Calculated properties

- ordered Cs<sub>0.5</sub>Rb<sub>0.5</sub>Cl [P4/mmm], S<sub>Cl</sub>, 1 of 16 replaced: PBEsol substitution energy E<sub>sub</sub> 3.38 eV
- 4H-SiC [P63mc], (10-10) surface, 5.3 Å film, hydrogen-capped: r2SCAN conduction band minimum below the vacuum level 1.73 eV
- ordered Mg<sub>0.25</sub>Zn<sub>0.75</sub>O [Cm], N<sub>O</sub> (site 1 of 4), (11-20)-oriented, in-plane biaxial strain of -2.4%, 1 of 16 sites doped: r2SCAN+D3(BJ)-ATM M<sub>tot</sub> per cell 1 Bohr magnetons, largest on-site spin moment 0.540 Bohr magnetons
- In<sub>5</sub>AlP<sub>2</sub>As<sub>4</sub> [Pm]: PBE lattice parameter a 7.397 angstrom, b-axis lattice constant 4.257 angstrom, unit-cell edge length c 10.46 angstrom
- ordered Hf<sub>0.75</sub>Zr<sub>0.25</sub>O<sub>2</sub> [Amm2], neutral V<sub>Hf</sub> (site 1 of 2), 24-atom simulation cell, with respect to the elemental phases: MACE-MPA-0+D3(BJ) (machine-learned potential) formation energy 16.82 eV
- Bi2Sb2Te5Se [Cm], sheet, 1 layer: HSE06 theoretical E<sub>gap</sub> 1.17 eV
- La2AlGaO6 [C2/m]: r2SCAN+D3(BJ) (remark: doubtful) hole eff. mass (directional harmonic avg.) 1.523 m_e
- HPbOBr [Pnma], (100) surface, 7.3 Å film: LDA ionization potential 6.78 eV
- Sc<sub>2</sub>VN<sub>3</sub> [P-3m1], (10-10) slab, t<sub>film</sub> = 5.2 Å: LDA density of states within about 0.2 eV of the Fermi energy 0.548 states/eV per atom
- 15R-ZnS [R3m], Al substituting for Zn (site 4 of 5), 1 in 20: r2SCAN lattice parameter a 3.823 angstrom, unit-cell edge length c 46.66 angstrom, mean distance between the dopant and its 4 nearest neighbours 2.286 angstrom, change in average atomic volume 0.580 %
- ordered In<sub>0.5</sub>Ga<sub>0.5</sub>S [P6<sub>3</sub>mc], isolated sheet, 3L: rVV10 electron effective mass 0.20 m_e
- Li2AgSn [F-43m], (110) surface, 7.0 Å film: PET-OMAD-S (machine-learned potential) surface energy per unit area 0.71 J/m2
- HfSnO<sub>4</sub> [Cmmm], (0 1 0) slab, t<sub>film</sub> = 3.5 Å: PBEsol (remark: doubtful: it includes the strain energy of another functional's geometry) surface energy per unit area 2.11 J/m2
- ordered W<sub>0.75</sub>Mo<sub>0.25</sub>S<sub>2</sub> [Pmm2], Fe<sub>W</sub> (site 2 of 3), 1 of 6 replaced: r2SCAN+D3(BJ) M<sub>tot</sub> per cell 2.024 Bohr magnetons, largest on-site spin moment 2.438 Bohr magnetons
- Ti<sub>5</sub>Si<sub>3</sub> [P6<sub>3</sub>/mcm], neutral Ti<sub>Si</sub>, supercell of 32 atoms: PBEsol average outward breathing displacement of the defect's nearest neighbours 0.017 angstrom, maximum change in position of a host atom 0.192 angstrom
- ordered Zr<sub>0.5</sub>Ti<sub>0.5</sub>O<sub>2</sub> [C2/m]: HSE06 theoretical E<sub>gap</sub> 4.25 eV [expt.: Zr0.5Ti0.5O2 (alloy, Pbcn): band gap 3.65 eV (diffuse reflectance at room temperature)]
- In<sub>8</sub>As<sub>3</sub>PSb<sub>4</sub> [P3m1]: PBE calculated density 5.288 g/cm3, nearest-neighbor distance averaged over all atoms 2.705 angstrom, lattice parameter a 9.009 angstrom, unit-cell edge length c 7.421 angstrom, mean interatomic distance between phosphorus and its 4 nearest neighbouring atoms 2.650 angstrom, mean interatomic distance between arsenic and its 4 nearest neighbouring atoms 2.728 angstrom
- WS2 [P63/mmc], neutral H interstitial, 24-atom cell, S-rich: PET-OMAD-S+D3(BJ) (machine-learned potential) formation energy 0.84 eV
- NbSbO<sub>5</sub> [Cc], neutral V<sub>O</sub> (next to 1 Nb and 2 Sb), 28-atom simulation cell, with respect to the elemental phases: SevenNet-l3i5 (machine-learned potential) formation energy 2.84 eV
- NaLi<sub>2</sub>N<sub>3</sub>C<sub>3</sub>O<sub>3</sub> [Cm]: PBE bulk modulus B<sub>0</sub> 18 GPa
- ordered Ba<sub>0.5</sub>Ca<sub>0.5</sub>F<sub>2</sub> [R-3m], (11-20) slab, t<sub>film</sub> = 6.2 Å: PBE0@PBE ionization potential 8.44 eV
- MgSiO<sub>3</sub> [C2/m], (0 0 1) slab, t<sub>film</sub> = 22.2 Å: PBE+D3(BJ) (remark: doubtful: it includes the strain energy of another functional's geometry) surface energy per unit area 1.95 J/m2
- Rh<sub>2</sub>As [Fm-3m], P<sub>As</sub>, 1 of 8 replaced: r2SCAN lattice parameter a 5.673 angstrom, mean distance between the dopant and its 8 nearest neighbours 2.405 angstrom, change in average atomic volume -1.177 %
- In4S5Se [C2], (100) surface, 19.5 Å film: PBE nearest-neighbor distance averaged over all atoms 2.577 angstrom, slab thickness d between the centres of the outermost atoms 17.69 angstrom, separation of the closest pair of atoms 2.502 angstrom